formula  space group  theory  remark  result  experiment
Co2Zn2Si  P-3m1  DFT-PBEsol  -  density of states N(E) averaged over approximately EF ± 0.2 eV 0.572 states/eV per atom; Voigt–Reuss–Hill shear modulus 65.75 GPa; isotropic Young's modulus in the Voigt–Reuss–Hill (VRH) scheme 173.5 GPa; c11 266.0 GPa; c12 144.3 GPa; c13 87.16 GPa  -
BeIn2SiN4  I-42m  DFT-PBEsol  -  long-wavelength index of refraction (isotropic average) 2.515  -
Ag2Ga2S3Te  C2  r2SCAN+D4  -  electron effective mass 0.15 m_0  -
wurtzite AlN  P63mc  DFT-r2SCAN  without LO-TO splitting  highest Γ-point phonon frequency 740 cm⁻¹  AlN (F-43m): highest zone-centre phonon = 646 cm⁻¹ (film, infrared spectroscopic ellipsometry)